First-principles data

WCCl [Pmmn] by r²SCAN+rVV10 => volume per atom 16.7 Å3/atom
BaAlSiH [P-3m1] by r²SCAN => volume per atom 21.4 Å3/atom
LaSeBr [P2_1/c] by r²SCAN+rVV10 => volume per atom 32.1 Å3/atom
TlGaSe2 [I4/mcm] by HSEsol => volume per atom 25.4 Å3/atom; vs measured: volume = 26.01 Å³/atom (diffraction)
Mn2TlAs2 [I4/mmm] by r²SCAN => volume per atom 22.3 Å3/atom
HfIr2Be2 [I4/mmm] by r²SCAN => volume per atom 13.5 Å3/atom
NaAlGe [P4/nmm] by r²SCAN => volume per atom 21.1 Å3/atom; vs measured: volume = 21.46 Å³/atom (diffraction)
Gd2MgZn [P4/mmm] by GGA-PBE => volume per atom 25.8 Å3/atom
La3VO5(OH)3 [P21/m] by r²SCAN+U+rVV10 => volume per atom 12.4 Å3/atom
CaZnGe [P-6m2] by r²SCAN => volume per atom 21.8 Å3/atom
GdFeB4 [Pbam] by r²SCAN => volume per atom 9.8 Å3/atom
AgScTi2Se6 [P-31m] by r²SCAN+D4 => volume per atom 22.4 Å3/atom
CsNi3F12 [P-1] by r²SCAN+U => volume per atom 13.8 Å3/atom
PbEuS2 [P4/mmm] by r²SCAN+rVV10 => volume per atom 25.8 Å3/atom
Ta3Ni4Be2Si2 [Immm] by GGA-PBE => volume per atom 12.5 Å3/atom
Li3Y3Al8 [Immm] by GGA-PBE => volume per atom 19.6 Å3/atom